First-principles data

compound  space group  case  theory  remark  result  experimental value
Cd2 F9 H6 N3 Zn4  Pmn2_1  -  HSEsol  -  net magnetization 0.00 μB/atom  -
Fe2 Ga1(11-21)  P6_222  -  DFT-r2SCAN  -  surface formation energy 1.79 J/m^2  -
Ba2 O7 Ra2  C2/m  -  r2SCAN+rVV10  -  crystallographic density D_x 6.97 g cm⁻³; energy above the convex hull of competing phases 12 meV/atom; E_coh 4.73 eV/atom  -
BiSI  P-3m1  -  rev-vdW-DF2  -  volume per atom 32.6 Å3/atom  BiSI (Pnma): volume = 29.62 Å³/atom (diffraction)
Al9 Li1 Mg2 Sb8 Te4(230)  I222  -  r2SCAN+rVV10  -  surface formation energy 0.64 J/m^2  -
lithium gallium oxide  P-3m1  -  r2SCAN+rVV10  -  formation energy -2.06 eV/atom  -
Na2Li8O5  C2/m  -  evGW0 from r2SCAN  -  smallest direct gap from eigenvalue self-consistent GW0 7.06 eV  -
Ag2Zn3SiO6  P31m  (11-21) surface  DFT-r2SCAN  may be polar  surface formation energy 0.97 J/m^2  -
Ce7 O24 Pa2 Pt2 Y2  Immm  -  r2SCAN+U  -  computed energy band gap 1.34 eV  -
Ga1 In4 Mg10 Na5 Te20(10-1)  P2_1  -  r2SCAN+rVV10  -  surface formation energy 0.39 J/m^2  -
Ir1 Rh5 Se8  P2/m  -  DFT-r2SCAN  -  volume per atom 18.6 Å3/atom  -
Co1 Fe6 Sb4  P4/mmm  -  DFT-r2SCAN  -  formation energy 0.18 eV/atom  -
Cr1 N3 Ti2(110)  P4/nmm  -  DFT-r2SCAN  -  workfunction 3.27 eV  -
As3 Ga3 Hg1 Se2 Zn1  P1  -  DFT-r2SCAN  -  electronic contribution to the dielectric constant from r2SCAN 9.98  -
aluminium arsenate  C222_1  He_i center  DFT-r2SCAN  -  binding energy (BE) of one additional He atom -0.23 eV; change in cell volume induced by one extra helium atom 16.8 Å³; change in the cell's net magnetic moment due to a single helium interstitial 0.00 μ_B  -
Y2Ni4Ga3  Cmce  (150) surface, no spin  DFT-r2SCAN  -  surface formation energy 1.49 J/m^2  -